DFT results

In experiments on BaCuSeF (P4/nmm), a = 4.239, c = 9.122 Å.
Q: What does r²SCAN give for BaCuSeF (space group P4/nmm)?
A: The c is 9.166 angstrom.

In the lab, CdCO3 (R-3c) shows a = 4.92, c = 16.298 Å (calcite type (otavite), 299 K, X-ray diffraction).
Q: What does r²SCAN give for calcite-type CdCO₃?
A: The c is 16.310 angstrom.